trigonal elemental selenium (P3₂21), at p = 6 GPa by r2SCAN+D3(BJ) → volume 21.9 Å³/atom [measured: Se (P3221) at ambient pressure: volume = 27.10 Å³/atom (diffraction)]